We ran r²SCAN on the TiCoPt(110) surface [#107] and found that its surface energy is 1.87 J/m².

When orthorhombic strontium hafnium oxide [#62] is calculated with SCAN, the energy of formation is -3.64 eV per atom. Experimentally, SrHfO3 (Pnma) has a formation enthalpy of -1784 kJ/mol (298 K, Kubaschewski's thermochemical tables).

We ran r²SCAN on CaZrGeO₅ [#2] and found that its density is 4.43 g/cm³, its energy above competing phases is 13 meV/atom and its cohesive energy is 6.18 eV/atom.

When Lu₃Zr₄N₈ [#12] is calculated with r²SCAN, the shear modulus is 153 GPa and the Young's modulus is 367 GPa.